First-principles data

At the SOGGA level, Zn2Ba2O2SeTe [P3m1, #156] (remark: doubtful) shows a mean electronic dielectric constant ε∞ of 6.065 and a n_avg (long-wavelength limit, mean over directions) of 2.463.

At the PET-OMAD-S (machine-learned potential) level, ZnCd5SSe5 [R3, #146] (ε_biax = -1% in the (0001) plane) shows a lowest optical phonon frequency at Γ (imaginary shown as negative) of 34.90 cm-1.

According to DFT (PBEsol), Hf4NbMoC6 [C2/m] (remark: without LO-TO splitting) has a maximum zone-center phonon frequency (no LO-TO splitting) of 696 cm-1.

At the r2SCAN+D3(BJ) level, Ti2HfS6 [P-31m, #162] shows an atomic volume of 20.2 Å³/atom.

At the PET-OMat-S (machine-learned potential) level, In5AgS4Se4 [P-42m, #111] shows an atomic volume of 28.6 Å³/atom.

At the Stillinger-Weber (force field) level, ZnCd3SeTe3 [R3m, #160] (ε_biax = -1.5% in the (10-10) plane) shows an atomic volume of 30.4 Å³/atom.

According to DFT (PBEsol), H4PbNCl3 [R3, #146] ([1-100], [0001] shear strain component = +2.25%) (remark: without LO-TO splitting) has a maximum zone-center phonon frequency (no LO-TO splitting) of 3285 cm-1.

As measured, In2Si2O7 (C2/m) has a volume of 11.89 Å³/atom (300 K, diffraction). According to DFT (PBEsol), thortveitite-type indium pyrosilicate has an atomic volume of 12.0 Å³/atom.

At the DFT (PBEsol) level, Mo4GeSi7 [Pmm2, #25] shows an atomic volume of 13.5 Å³/atom.

According to r2SCAN meta-GGA, In2BP2Sb [P3m1, #156] has a lowest optical phonon frequency at Γ (imaginary shown as negative) of 26.83 cm-1.

At the HSE06 hybrid DFT level, caesium lead triiodide [R-3c, #167] shows a computed energy gap of 2.26 eV.

At the HSE06 hybrid DFT level, Sn3InRh2 [Fmm2, #42] shows a mean density of states in a window of roughly ±0.2 eV centred on EF of 0.374 states/eV per atom.

According to DFT (PBEsol), SnGe7C4 [P3m1, #156] ([11-20] axis strained by +1%, remaining dimensions unchanged) has a mean density of states in a window of roughly ±0.4 eV centred on EF of 0.169 states/eV per atom, an energy relative to the unstrained structure of 0.986 meV atom⁻¹ and a σ_uniaxial (tensile > 0) of 1.951 GPa.

According to HSE06 hybrid DFT, Na2RbP [Pmmn, #59] (using the CsNa2P cell parameters) has a computed energy gap of 0.62 eV.

According to r2SCAN meta-GGA, Cs2CaS2 [Ibam] has a direction-averaged hole mass mh (harmonic mean) of 1.289 mₑ.

According to r2SCAN meta-GGA, CaLiN [P4_2/mmc, #131] has a calculated density of 2.189 g/cm³, an avg. NN distance rNN of 2.094 Å, an a-axis lattice constant of 3.796 Å, a lattice parameter c of 6.424 Å and an avg. NN distance at the Ca site (4 neighbors) of 2.486 Å.

According to HSEsol, Ru3TaSi2 [P4/mmm, #123] has a mean density of states in a window of roughly ±0.2 eV centred on EF of 0.406 states/eV per atom.

According to r2SCAN-L, Sn2YCd [P4/mmm, #123] has a formation energy of -0.41 eV atom⁻¹.

According to DFT (PBEsol), Li3YP2 [P-3m1] has a lowest optical phonon frequency at Γ (imaginary shown as negative) of 161.8 cm-1.

According to r2SCAN meta-GGA, InAuNi [F-43m, #216] has a computed energy gap of 0.00 eV.

According to MS-B86bl, Sn2CaSrTeS3 [Pm, #6] has a formation energy of -1.09 eV atom⁻¹.

When unstrained NbO (Pm-3m) is measured, the volume is 12.44 Å³/atom (diffraction). According to r2SCAN+D3(BJ), niobium(II) oxide [Pm-3m, #221] (ε_biax = +3% in the (110) plane) has an atomic volume of 12.9 Å³/atom.

At the PET-OMat-S (machine-learned potential) level, WAl2Cu [P4/mmm] shows a C44 of 53.06 GPa, a Hill-averaged Poisson ratio of 0.400, a longitudinal acoustic velocity (polycrystalline average) of 4.718 km s⁻¹, a polycrystalline shear wave velocity of 1.930 km s⁻¹ and a Debye temperature (elastic) of 267.1 K.

According to r2SCAN meta-GGA, Al3GaBP5 [R3m, #160] (+2% (0001) biaxial strain, out-of-plane dimension fixed) has a lowest optical phonon frequency at Γ (imaginary shown as negative) of 71.44 cm-1.

According to HSE06 hybrid DFT, PtRb2O2 [Immm, #71] has a computed lowest direct bandgap of 3.358 eV.

At the r2SCAN meta-GGA level, ZrTeSe2S2 [P-1, #2] shows an effective mass of electrons of 0.19 mₑ.

According to HSE06 hybrid DFT, SrLi4P2 [R-3m] has an atomic volume of 17.6 Å³/atom.

According to BEEF-vdW, W3TiC4 [Pmm2] has a formation energy of -0.16 eV atom⁻¹.

At the DFT (PBEsol) level, TlKI2 [R3m, #160] (uniaxially strained by +4.5% along [11-20]) shows a lowest optical phonon frequency at Γ (imaginary shown as negative) of 40.67 cm-1, a mean electronic dielectric constant ε∞ of 4.117 and a n_avg (long-wavelength limit, mean over directions) of 2.029.

According to r2SCAN meta-GGA, AlB2N3 [Imm2, #44] (uniaxially strained by -1.5% along [010]) has a lowest optical phonon frequency at Γ (imaginary shown as negative) of 364.3 cm-1, an average lattice thermal conductivity at 300 K of 150.5 W/(m·K) and a direction-averaged lattice contribution to the thermal conductivity at 300 K with every element isotopically pure of 160.2 W/(m·K).

At the SCAN level, NbRuZn2 [P4/mmm] shows a mean density of states in a window of roughly ±0.2 eV centred on EF of 0.601 states/eV per atom and an avg. Fermi velocity vF of 5.553 10⁵ m/s.

At the DFT-LDA level, TiSiC2 [P-4m2, #115] shows a C13 of 146.7 GPa, a C33 of 312.1 GPa, a C44 of 47.60 GPa, a Hill-averaged Poisson ratio of 0.367, a longitudinal acoustic velocity (polycrystalline average) of 8.718 km s⁻¹ and a polycrystalline shear wave velocity of 3.998 km s⁻¹.